Computed values

Mg2Tl in P-62m, no. 189 by rVV10+SOC => volume 24 Å³/atom
Hg3ZnS4 in P-43m, no. 215, Sb substituting for Zn (SbZn), substitution level 1/4 by HSE => theoretical widest gap near the Fermi level 1.002 eV, theoretical gap between filled and empty levels 0.000 eV
Pt2Cu in Cmcm, no. 63, (001)-oriented surface, film thickness 9.7 Å by r2SCAN+SOC => density of states within about 0.2 eV of the Fermi level 0.946 states/eV per atom
CuBiSeTe in R-3m, no. 166 by SevenNet-0+D3(BJ) (machine-learned potential) => volume 26 Å³/atom
MgNi2Sb in Fm-3m by GGA-PBEsol => volume 14 Å³/atom; vs observed: volume 13.84 Å³/atom (diffraction)
SrPtCu4 in P-6m2, Na substituting for Sr, 1 in 6 by GGA-PBEsol => substitution energy 1.3 eV
YSc4Pd5 in P4/mmm, no. 123, (110)-oriented surface, film thickness 4.7 Å by GGA-PBEsol => work function 3.3 eV
ZrTaSn2Se8 in P2/m, no. 10 by HSE06+D3(BJ) => density of states within about 0.4 eV of the Fermi level 0.174 states/eV per atom